Simulation summary

| Formula | Space group | System | Method | Result | measured |
|---|---|---|---|---|---|
| ordered CdTe0.2S0.8 | I-4 | temperature: 300 | r2SCAN | max. principal κL (300 K, BTE, r2SCAN) 6.01 W/(m K); r2SCAN-BTE orientationally averaged lattice thermal conductivity at 300 K in the isotopically pure limit 5.80 W/(m K); Γ_4ph/Γ_total of heat-carrying phonons at 300 K (r2SCAN, BTE) 20.2 %; r2SCAN BTE mean free path Λ50 at 50% thermal conductivity accumulation at 300 K 189.3 nm; a-axis lattice thermal conductivity at 300 K (r2SCAN, phonon BTE) 6.01 W/(m K); κL along b at 300 K (r2SCAN, phonon BTE) 6.01 W/(m K) | - |
| SrB2S4 | P21/c | - | r2SCAN | volume per atom 19.0 Å³/atom | volume 18.67 Å³/atom (diffraction) |
| ZnNiGe2O6 | R3 | - | r2SCAN+U | bulk modulus 206 GPa | - |
| BaNb2O6 | C2221 | - | HSE06 | theoretical band gap Eg 4.60 eV | band gap 3.84 eV (powder, diffuse reflectance) |
| Cs2NaInCl6 (cesium sodium indium chloride) | Fm-3m | (100)-oriented surface | r2SCAN | surface energy σ 0.24 J/m2 | - |
| BiCu3Co4O12 | Im-3 | - | r2SCAN+U+rVV10 | four-phonon contribution to the total scattering rate of heat-carrying phonons at 300 K (BTE, r2SCAN+U) 8.0 %; phonon mean free path at 50% cumulative lattice thermal conductivity at 300 K (BTE, r2SCAN+U) 88.0 nm | - |
| (001) K3BrCl2 surface | Immm | - | r2SCAN+rVV10 | surface energy σ 0.20 J/m2 | - |
| Mg2VN3 | Cmc2_1 | - | DD-r2SCANH | lowest direct band-to-band transition energy minus band gap in DD-r2SCANH 0.36 eV | - |
| Er2O2Te | C2/c | temperature: 300 | Boltzmann equation in r2SCAN | κl,avg at T = 300 K (r²SCAN) 6.01 W/(m K); lattice thermal conductivity along the least conductive direction at 300 K (BTE, r2SCAN) 2.59 W/(m K); κph anisotropy ratio (max/min, 300 K, r2SCAN-BTE) 3.18; mean relative spectral width of the phonon modes at 300 K from Boltzmann transport theory at the r²SCAN level 1.31 %; proportion of κL due to wave-like phonon tunnelling at 300 K (Boltzmann equation, r2SCAN) 3.76 % | - |
| Ta3Pd2 | R-3m | - | r2SCAN+rVV10 | volume per atom 16.6 Å³/atom | - |
| AgIn2AsTe2 | I-4m2 | (001) surface | r2SCAN | IP 5.00 eV | - |
| Ti4Os5Al | P4/mmm | - | r2SCAN | heat of formation -0.76 eV/atom | - |
| zinc aluminate spinel | Fd-3m | - | r2SCANh | electronic contribution to the dielectric constant 3.13; frequency of the lowest Γ-point optical mode 197 cm-1; frequency of the highest optical mode at the Γ point (LO–TO splitting included) 844 cm-1 | - |
| Ga4GeSb2Te | I-42m | bands: hse06, direction: fastest, kelvin: 300, field: 100, length: 50 | ensemble Monte Carlo (on r2SCAN's valleys corrected by HSE06) | maximum of the electron velocity–field curve 1.06 10⁷ cm/s; applied field needed to bring electrons to 90% of their highest drift velocity 3.6 kV/cm; percentage fall in electron velocity from its maximum on doubling the field 18 %; drift velocity of electrons in an electric field of 100 kV/cm 0.47 10⁷ cm/s; average carrier energy for electrons under a 100 kV/cm applied field 0.814 eV; mean electron velocity over the first 50 nm of travel (E = 100 kV/cm) 3.84 10⁷ cm/s | - |
| (110) Ca5Ga6O14 surface | Cmc2_1 | - | r2SCAN | IP 6.00 eV | - |
| (130) KZnScTe3 surface | Cmcm | - | r2SCAN+rVV10 | surface energy σ 0.40 J/m2 | - |